First-principles data

According to SevenNet-l3i5 (machine-learned potential), ZnO (space group P63mc) has a bulk modulus of 134 GPa. Measurements on ZnO (wurtzite (B4), P63mc) find a bulk modulus of 136 GPa (powder, 300 K, high-pressure XRD).
According to MACE-MPA-0 (machine-learned potential), PbO (space group Fm-3m) has a bulk modulus of 94 GPa. In the lab, PbO (massicot (β-PbO), Pbcm) shows a bulk modulus of 23 GPa (298 K, isothermal).
According to PET-OMAD-S (machine-learned potential), tetragonal WCrO$_{6}$ (space group P4/mbm, no. 127) has a bulk modulus of 168 GPa.
According to PBE, trigonal GaAl$_{2}$P$_{3}$ (space group P3m1, no. 156) has a bulk modulus of 81 GPa.
At the SevenNet-l3i5 (machine-learned potential) level, orthorhombic Cr$_{2}$PI (space group Pmn2$_{1}$, no. 31) (remark: doubtful) shows a bulk modulus of 117 GPa.
At the PET-OMat-S (machine-learned potential) level, orthorhombic PtAgCuAl (space group Pmmm, no. 47) shows a bulk modulus of 146 GPa.
According to PET-OMat-S (machine-learned potential), Cu2Ru2AsSb (space group P4mm, no. 99) has a bulk modulus of 131 GPa.
At the MACE-MPA-0 (machine-learned potential) level, trigonal LaEuO$_{3}$ (space group P3m1, no. 156) shows a bulk modulus of 102 GPa.
According to PBEsol, tetragonal MgAs$_{2}$O$_{6}$ (space group P4$_{2}$/mnm, no. 136) has a bulk modulus of 196 GPa.
According to PET-OMat-S (machine-learned potential), Hg4Zn2Se3Te3 (space group Pm) has a bulk modulus of 39 GPa.
At the PBEsol level, cubic ZrZn$_{3}$ (space group Pm$\bar{3}$m, no. 221) shows a bulk modulus of 110 GPa.
At the LDA level, orthorhombic AsSb (space group Cmc2$_{1}$, no. 36) shows a bulk modulus of 44 GPa.